## ZrSc2MgO6 (P2_1/c)
HSE06 results
computed band gap: 5.50 eV

## Ga5PAs4 (R3m), +1.5% biaxial strain in (0001), no Poisson relaxation
HSE03 results
computed band gap: 1.13 eV
measured: unstrained GaP0.2As0.8 (alloy, F-43m): band gap = 1.65 eV (300 K, direct, electroreflectance)

## AlInSc2N4 (Cm)
r2SCAN+D3(BJ) results
computed band gap: 1.72 eV

## beryllium (P6_3/mmc), P = 12 GPa
RPBE results
computed band gap: 0.00 eV
measured: Be (P63/mmc) at ambient pressure: band gap = 0 eV (a metal, no gap)

## WVO5 (Pmn2_1), +2.4% (001) biaxial strain
LAK results
computed band gap: 0.78 eV

## GeSi3O8 (C2), +1.6% (001) biaxial strain
HSE06@PBE results
computed band gap: 6.69 eV

## Hf2SrBaO6 (Imm2), +3.38% [100]/[010] shear strain
HSE06@PBE results
computed band gap: 5.54 eV

## AgLaO2 (R-3m)
HSE06@PBE results
computed band gap: 4.26 eV

## AlGa2InAs4 (Cm), lattice parameters set to InGa2AlP4 values
rSCAN results
computed band gap: 1.12 eV

## tin dioxide (Pbcn), lattice parameters set to TiO2 values
LDA results
computed band gap: 2.49 eV
measured: SnO2 (Pbcn): band gap = 3.74 eV (film, optical transmission)

## ZrS2, sheet, -0.75% biaxial strain in its plane
HSEsol results
computed band gap: 1.91 eV

## In3VO6 (R3)
r2SCAN+rVV10 results
computed band gap: 0.00 eV